Calculated properties

## trigonal Tm3N2 [P-3m1, No. 164]
r2SCAN+D4 results
ΔHf: -1.71 eV per atom

## ScCo47Ga16 [Fmm2]
DFT-r2SCAN results
crystal density: 8.77 g/cm3
ΔE vs. competing phases: 23 meV/atom
cohesive energy: 4.34 eV per atom
DOS(EF): 0.61 per eV per atom

## rhombohedral Mg5Li3GeSb3 [R3m, No. 160]
DFT-r2SCAN results
crystal density: 3.41 g/cm3
ΔE vs. competing phases: 15 meV/atom
cohesive energy: 2.67 eV per atom

## trigonal Bi4SiSe7 [P-3m1, No. 164]
r2SCAN+rVV10 results
rigidity modulus: 23 GPa
E: 56 GPa

## MgTi8Sn7F48 [Fm-3m]
PBE0 results
ΔHf: -3.17 eV per atom

## orthorhombic Tl3La7N2 [Cmmm, No. 65]
DFT-r2SCAN results
ΔHf: -0.88 eV per atom

## (11-21) hexagonal AlPdHo surface [P-62m, No. 189]
DFT-r2SCAN results
E_ads(F) from r2SCAN: -2.803 eV

## monoclinic Bi8Ga15AgP8 [C2, No. 5]
r2SCAN+rVV10 results
crystal density: 6.36 g/cm3
ΔE vs. competing phases: 105 meV/atom
cohesive energy: 3.20 eV per atom
DOS(EF): 0.19 per eV per atom

## tetragonal Hf5ScSi4 [P4/m, No. 83]
DFT-r2SCAN results
largest local moment: 0.16 μ_B
μ0M: 0.05 T
spin polarization ratio at the Fermi energy (absolute value): 0.00 %

## orthorhombic Ag2Sr3Ge3 [Cmcm, No. 63]
DFT-r2SCAN results
ΔHf: -0.54 eV per atom

## Sr2MnCl6 [P21/c]
r2SCAN+U results
computed minimum direct band gap: 4.48 eV

## Li2O [Fm-3m]
G0W0@r2SCAN results
computed electronic energy gap Eg in the G0W0 approximation: 8.20 eV
expt.: optical gap 6.6 eV (optical absorption)

## LaGa2 [P6/mmm], (11-22) surface
DFT-r2SCAN results
surface formation energy: 1.12 J/m²

## (130) orthorhombic Ti4ZrN6 surface [Cmcm, No. 63]
DFT-PBEsol results
surface formation energy: 1.61 J/m²

## monoclinic Al2S3 [Cc, No. 9]
DFT-r2SCAN results
rigidity modulus: 26 GPa
E: 64 GPa

## (114) orthorhombic MoV2Ti surface [Immm, No. 71]
r2SCAN+rVV10 results
E_vac − EF: 4.09 eV